DFT results

| Compound | Symmetry | Case | Theory | Remark | Result | measured |
|---|---|---|---|---|---|---|
| FeSe | P4/nmm | -0.5% biaxial strain in the (001) plane | rev-vdW-DF2 | doubtful | a-axis lattice constant 3.624 Å; cell parameter along the c axis 5.498 Å; mass density 6.199 g cm⁻³; average nearest-neighbour interatomic distance 2.299 Å; shortest center-to-vertex distance in the Se coordination polyhedron 2.299 Å; longest Se bond length in the first coordination shell 2.299 Å | unstrained FeSe (P4/nmm): a = 3.769, c = 5.516 Å (powder, 300 K, synchrotron X-ray diffraction), density = 6.7 g/cm³ (300 K) |
| TaMo3As4 | Fmm2 | - | PBE | - | mean atomic volume 16.7 Å3/atom | - |